- trigonal MgO2Zn (P3m1), -2% isotropic strain within the (0001) plane: LAK volume 11.8 Å3/atom
- Ge2SbBiTe5 (P3m1): rVV10 volume 32.4 Å3/atom
- monoclinic GeO3Pb (Cm), under uniaxial strain of +1% in the [100] direction: PBE (remark: doubtful: it relaxed to a cell whose proportions differ from the given one's by over 8%) volume 16.6 Å3/atom [expt.: unstrained GeO3Pb (R-3): volume 17.08 Å³/atom (293 K, diffraction)]
- tetragonal Pb3Se6Sn2Zn (P4mm): PBEsol volume 26.4 Å3/atom
- Mg2Zn3O5 (R3m), at 4.5 GPa: LDA volume 11.2 Å3/atom
- hexagonal TeZn (P6_222): SCAN volume 25.3 Å3/atom [expt.: TeZn (F-43m): volume 28.22 Å³/atom (diffraction)]
- SrFePt (Imma): PBEsol volume 18.6 Å3/atom
- In3Se2S (Cm), -1.5% biaxial strain in the (001) plane: PBE+D3(BJ) volume 27.8 Å3/atom